Within DFT (r2SCAN), ordered In0.5Ga0.5N (R3m) ((0001)-plane biaxial strain: -1.2%) is found to have a computed Eg^dir of 0.411 eV. When In0.5Ga0.5N (alloy, wurtzite, P63mc) is measured, the band gap is 1.75 eV (film, 295 K, optical absorption). Within r2SCAN+D3(BJ), TiMo3S8 (titanium molybdenum sulfide) (P-6m2) (-3% (0001) biaxial strain, out-of-plane dimension fixed) is found to have an average nearest-neighbor distance of 2.382 angstrom, a minimum first-shell distance around Mo of 2.385 angstrom and a maximum distance from Mo to its first-shell neighbors of 2.386 angstrom. RuIrGeSi (P4mm) was studied in optB88-vdW, where its computed bandgap equals 0.00 eV. Within DFT (PBE), Zn4SbB3O10 (Cm) (+1% uniaxial strain along [100]) is found to have an E_strain of 0.441 meV/atom and a uniaxial stress (tension positive) of 1.334 GPa. Within rigid-ion Morse (force field), Sr2ZrSnO6 (strontium zirconium tin oxide) (Pmm2) (at a pressure of 6 GPa) (remark: doubtful) is found to have a mean atomic volume of 13.5 A^3/atom. tetragonal barium titanate ((110)-plane biaxial strain: +2.4%) was studied in PET-OMAD-S (machine-learned potential), where its E_strain equals 11.24 meV/atom and its average in-plane stress (tensile positive) equals 5.621 GPa. intermetallic HfTi2Fe (P4/mmm) was studied in DFT (LDA), where its mean atomic volume equals 15.0 A^3/atom. Mo4Al2CO (P-3m1) was studied in MACE-MPA-0 (machine-learned potential), where its mean atomic volume equals 14.2 A^3/atom. LiInPI (R3m) (at a pressure of 2 GPa) was studied in PBE+D3(BJ), where its computed Eg^dir equals 0.954 eV. Within DFT (PBE), ordered GeZr0.5Ti0.5O3 (Fm-3m) is found to have a mean atomic volume of 12.8 A^3/atom. Within GFN1-xTB (tight binding), wurtzite indium arsenide (P6_3mc) (+1% (0001) biaxial strain, out-of-plane dimension fixed) is found to have a lowest optical phonon frequency at Γ (imaginary shown as negative) of 20.29 cm-1. ZnV2O4 (I41/amd) was studied in DFT (LDA), where its near-Fermi-level density of states (DOS, window half-width ≈ 0.4 eV) equals 0.679 states/eV per atom and its largest local magnetic moment (spin contribution) equals 1.461 μ_B. Experiment gives ZnV2O4 (I41/amd) an ordered moment of 0.65 μB (for V, 1.8 K, neutron powder diffraction). Within DFT (PBE), double perovskite Ba2CoWO6 is found to have a near-Fermi-level density of states (DOS, window half-width ≈ 0.2 eV) of 0.474 states/eV per atom, a spin polarisation near the Fermi level of -100 % and a largest local magnetic moment (spin contribution) of 2.685 μ_B. In experiments on it, the ordered moment is 2 μB (cubic double perovskite, rock-salt ordered, powder, for Co, 2 K, neutron diffraction). Within PET-OMAD-S (machine-learned potential), ordered In0.25Ga0.625Al0.125P (P3m1) (uniaxially strained by +2% along [1-100]) is found to have a mean atomic volume of 21.7 A^3/atom. Within DFT (PBE), rock-salt HfC (Fm-3m) is found to have a Poisson's ratio (Voigt–Reuss–Hill average) of 0.196, a vL (polycrystal) of 6.225 km s⁻¹, an isotropic aggregate VS of 3.827 km s⁻¹ and a Debye temperature from elastic wave velocities of 539.7 K. When it is measured, the Poisson's ratio is 0.166 (ceramic) and the Debye temperature is 553 K (from elastic constants, per gram-atom basis, average or preferred value). KZnCoF6 (potassium zinc cobalt fluoride) (C2/m) was studied in PBE+U, where its lattice constant a equals 12.74 angstrom, its length of lattice vector b equals 7.200 angstrom, its cell length c equals 7.444 angstrom and its β (conventional cell) equals 125.2 °.